Computed values

trigonal Br6 Na1 Rb2 Rh1 (No. 164)
functional: HSE06
calculated least direct gap: 3.00 eV
calculated band gap with spin-orbit coupling: 2.91 eV

tetragonal P2 S6 U1 (No. 84)
functional: r2SCAN+rVV10
calculated least direct gap: 0.63 eV
calculated band gap with spin-orbit coupling: 0.36 eV

monoclinic Ag1 Cl4 Li1 (No. 15)
functional: HSE06
calculated least direct gap: 1.79 eV
calculated band gap with spin-orbit coupling: 1.66 eV

orthorhombic Al1 As1 Te1 (No. 29)
functional: r2SCAN
calculated least direct gap: 1.37 eV
calculated band gap with spin-orbit coupling: 0.62 eV

tetragonal Mg4 O5 V1 (No. 87)
functional: GW (G₀W₀@r2SCAN)
calculated least direct gap: 3.58 eV
calculated band gap with spin-orbit coupling: 3.56 eV
quasiparticle weight at valence top: 0.75
quasiparticle weight at conduction bottom: 0.84

orthorhombic Fr1 I5 K4 (No. 71)
functional: HSE06
calculated least direct gap: 4.80 eV
calculated band gap with spin-orbit coupling: 4.46 eV
calculated least direct gap with spin-orbit coupling: 4.46 eV

rhombohedral Cl6 Hg1 Na2 Sn1 (No. 146)
functional: HSE06
calculated least direct gap: 2.96 eV
calculated band gap with spin-orbit coupling: 2.56 eV
calculated least direct gap with spin-orbit coupling: 2.94 eV

trigonal Br6 Cs1 Ge1 Sb1 (No. 149)
functional: HSE06
calculated least direct gap: 3.53 eV
calculated band gap with spin-orbit coupling: 3.33 eV
calculated least direct gap with spin-orbit coupling: 3.39 eV

monoclinic Co1 O8 Rb1 S2 (No. 12)
functional: HSE06
calculated least direct gap: 2.52 eV

rhombohedral O8 Sr3 V2 (No. 166)
functional: HSE06
calculated least direct gap: 5.47 eV
calculated band gap with spin-orbit coupling: 5.28 eV
experiment: optical gap = 3.75 eV (powder, diffuse reflectance edge), band gap = 3.45 eV (powder, 295 K, UV-visible diffuse reflectance)

orthorhombic Mg1 O6 Pa2 (No. 58)
functional: HSE06
calculated least direct gap: 4.71 eV
calculated band gap with spin-orbit coupling: 4.43 eV
calculated least direct gap with spin-orbit coupling: 4.43 eV

triclinic Na2 Nb4 O19 Se4 (No. 2)
functional: HSE06
calculated least direct gap: 4.00 eV
calculated band gap with spin-orbit coupling: 3.84 eV

tetragonal Am2 O5 Ra1 Zn1 (No. 140)
functional: HSE06
calculated least direct gap: 2.62 eV

rhombohedral As1 F6 Rb2 Tl1 (No. 146)
functional: HSE06
calculated least direct gap: 5.60 eV
calculated band gap with spin-orbit coupling: 5.08 eV
calculated least direct gap with spin-orbit coupling: 5.16 eV

P2-type NaCoO2
functional: HSE06
calculated least direct gap: 4.15 eV
calculated band gap with spin-orbit coupling: 4.04 eV

Cd2SnSiAs4 (I-42m)
functional: HSE06
calculated least direct gap: 0.15 eV
calculated band gap with spin-orbit coupling: 0.00 eV

monoclinic Cu1 F6 K1 Ru1 (No. 5)
functional: HSE06
calculated least direct gap: 2.26 eV

monoclinic Br6 Cu1 Os1 (No. 12)
functional: HSE06
calculated least direct gap: 1.67 eV

triclinic Fe1 O24 P6 Ti4 (No. 2)
functional: HSE06
calculated least direct gap: 3.01 eV

rhombohedral Cr1 Li2 O6 Po1 (No. 146)
functional: HSE06
calculated least direct gap: 2.58 eV
calculated band gap with spin-orbit coupling: 2.37 eV
calculated least direct gap with spin-orbit coupling: 2.50 eV

monoclinic Co1 Ge1 S1 (No. 14)
functional: HSE06
calculated least direct gap: 0.77 eV
calculated band gap with spin-orbit coupling: 0.42 eV

monoclinic Ag7 S6 Ta1 (No. 8)
functional: HSE06
calculated least direct gap: 2.08 eV
calculated band gap with spin-orbit coupling: 1.65 eV
calculated least direct gap with spin-orbit coupling: 2.07 eV

monoclinic Co1 Hf2 Rh1 Sb2 (No. 6)
functional: HSE06
calculated least direct gap: 1.27 eV
calculated band gap with spin-orbit coupling: 1.14 eV
calculated least direct gap with spin-orbit coupling: 1.26 eV

orthorhombic Hf1 Li1 O4 Sc1 (No. 74)
functional: HSE06
calculated least direct gap: 5.48 eV
calculated band gap with spin-orbit coupling: 5.44 eV
calculated least direct gap with spin-orbit coupling: 5.44 eV

monoclinic Cl9 K3 Na1 V2 (No. 12)
functional: r2SCAN+U+rVV10
calculated least direct gap: 0.17 eV

HgUI4 (C2/c)
functional: r2SCAN+rVV10
calculated least direct gap: 0.32 eV
calculated band gap with spin-orbit coupling: 0.19 eV

orthorhombic Na1 O6 Os1 Yb2 (No. 31)
functional: HSE06
calculated least direct gap: 3.25 eV

orthorhombic ordered Ba0.75Sr0.25Te (No. 65)
functional: r2SCAN+rVV10
calculated least direct gap: 1.92 eV
calculated band gap with spin-orbit coupling: 1.65 eV

monoclinic Cs1 O4 Pm1 Si1 (No. 11)
functional: r2SCAN
remark: 4f levels left out
calculated least direct gap: 5.34 eV

tetragonal Ba2 F1 H1 I2 (No. 115)
functional: HSE06
calculated least direct gap: 4.53 eV
calculated band gap with spin-orbit coupling: 4.35 eV
calculated least direct gap with spin-orbit coupling: 4.37 eV

hexagonal Bi1 Cs2 Rb4 Sb1 (No. 187)
functional: r2SCAN+rVV10
calculated least direct gap: 0.33 eV
calculated band gap with spin-orbit coupling: 0.00 eV

tetragonal Ge1 O6 Ti1 V1 (No. 102)
functional: HSE06
calculated least direct gap: 3.18 eV